{"formula": "Pb₂TeSe", "case": "free-standing 2D crystal", "xc": "PBEsol", "electron affinity χ [eV]": 3.61}
{"formula": "Ag2AlGaAs2I2", "sg": "C2", "case": "(100) surface, 6.1 Å film", "xc": "PBEsol", "electron affinity χ [eV]": 3.67}
{"formula": "ZrSnN₂Cl₂", "case": "free-standing 2D crystal", "xc": "PBEsol", "electron affinity χ [eV]": 5.67}
{"formula": "MgHgS₂", "sg": "R3m, #160", "case": "(112̄0) slab, slab thickness = 6.1 Å", "xc": "HSE06@PBE", "electron affinity χ [eV]": 3.66}
{"formula": "P", "case": "Sb substituting for P in a sheet, 3.12% Sb", "xc": "PBEsol", "remark": "doubtful", "electron affinity χ [eV]": 4.40}
{"formula": "rutile MgF₂", "case": "(110) slab, slab thickness = 13.1 Å", "xc": "PBE", "electron affinity χ [eV]": 2.85}
{"formula": "AlBN₂", "sg": "Cm, #8", "case": "(010) slab, slab thickness = 4.1 Å", "xc": "PBEsol", "electron affinity χ [eV]": 3.70}
{"formula": "zinc-blende CdS", "sg": "F-43m", "case": "(110) surface, 12.6 Å film", "xc": "PBE+D3(BJ)", "electron affinity χ [eV]": 4.54, "expt.": "CdS (P63mc): electron affinity 4.8 eV (single crystal, photoemission)"}
{"formula": "Sc3In2N5", "sg": "Immm", "case": "(010) surface, 9.1 Å film", "xc": "PBEsol", "electron affinity χ [eV]": 2.82}
{"formula": "NaTlGeF₆", "sg": "F4̄3m, #216", "case": "(110) slab, slab thickness = 8.8 Å", "xc": "PBEsol", "electron affinity χ [eV]": 2.39}
{"formula": "gamma-AlH₃", "case": "(010) slab, slab thickness = 3.7 Å", "xc": "PBEsol", "electron affinity χ [eV]": 3.02}
{"formula": "BiSb3Te6", "case": "sheet", "xc": "SCAN", "electron affinity χ [eV]": 4.21}
{"formula": "GaBSb₂", "sg": "R3m, #160", "case": "(112̄0) slab, slab thickness = 6.1 Å", "xc": "PBE", "electron affinity χ [eV]": 4.00}
{"formula": "CuPt-ordered InGaSb₂", "sg": "R3m, #160", "case": "(112̄0) slab, slab thickness = 8.9 Å", "xc": "PBEsol", "electron affinity χ [eV]": 3.97}
{"formula": "WSSe", "sg": "R3m, #160", "case": "free-standing 2D crystal, 3 monolayers", "xc": "PBE+D3(BJ)", "remark": "doubtful", "electron affinity χ [eV]": 5.07}
{"formula": "Cd₂HgSeTe₂", "sg": "P3m1, #156", "case": "(112̄0) slab, slab thickness = 6.8 Å", "xc": "LDA", "electron affinity χ [eV]": 4.43}